NaBaTiBiO6 (No. 216), (001)-plane biaxial strain: -1% | HSE06 | volume: 12.9 Å³ per atom
SnSTe (No. 166) | rev-vdW-DF2 | volume: 26.7 Å³ per atom
Mn2Fe3Tl4 (No. 164), P = 12 GPa | r²SCAN | volume: 16.1 Å³ per atom
MoAg2Co (Cmcm) | GGA-PBEsol | volume: 14.8 Å³ per atom
MnPt6In (No. 123) | SCAN | volume: 15.1 Å³ per atom
laitakarite (Bi4Se3) (R-3m), -1% biaxial strain in the (10-10) plane | r2SCAN+D3(BJ) | volume: 30.3 Å³ per atom; vs experiment: unstrained Bi4Se3 (R-3m): volume 30.08 Å³/atom (diffraction)
Cs6OSe2 (No. 164) | HSE06 | volume: 39.3 Å³ per atom
GaAl3P2Sb2 (No. 8), (001)-plane biaxial strain: +3% | GGA-PBEsol | volume: 25.3 Å³ per atom
CeGa (No. 63), (001)-plane biaxial strain: +2% | PET-OMat-S (machine-learned potential) | volume: 26.1 Å³ per atom
Li2NaTaSe2S2 (No. 42) | HSE06 | volume: 25.2 Å³ per atom
BaSrCrNbO6 (No. 216), non-spin-polarized | GGA-PBEsol | volume: 12.1 Å³ per atom
BaCuGa2 (No. 63) | HSE06 | volume: 23.3 Å³ per atom